Calculated properties

monoclinic BaCO3 (P21/m), at 4 GPa by MACE-MPA-0 (machine-learned potential) (remark: doubtful: it relaxed to a cell whose proportions differ from the given one's by over 8%) => volume 15.0 Å³/atom; vs lab value: BaCO3 (Pnma) at ambient pressure: volume = 15.19 Å³/atom (diffraction)
CdSnAs2 (P-4m2), -1.2% biaxial strain in the (001) plane by r2SCAN => calculated band gap 0.00 eV; vs lab value: unstrained CdSnAs2 (chalcopyrite, I-42d): band gap = 0.26 eV (298 K)
tetragonal silicon(IV) sulfide (P4$_{2}$/mnm) by vdW-DF3-opt1 => volume 17.5 Å³/atom; vs lab value: SiS2 (I-42d): volume = 21.34 Å³/atom (diffraction)
rhombohedral La$_{4}$Sc (R$\bar{3}$m), under 2 GPa by HSE03 => calculated band gap 0.00 eV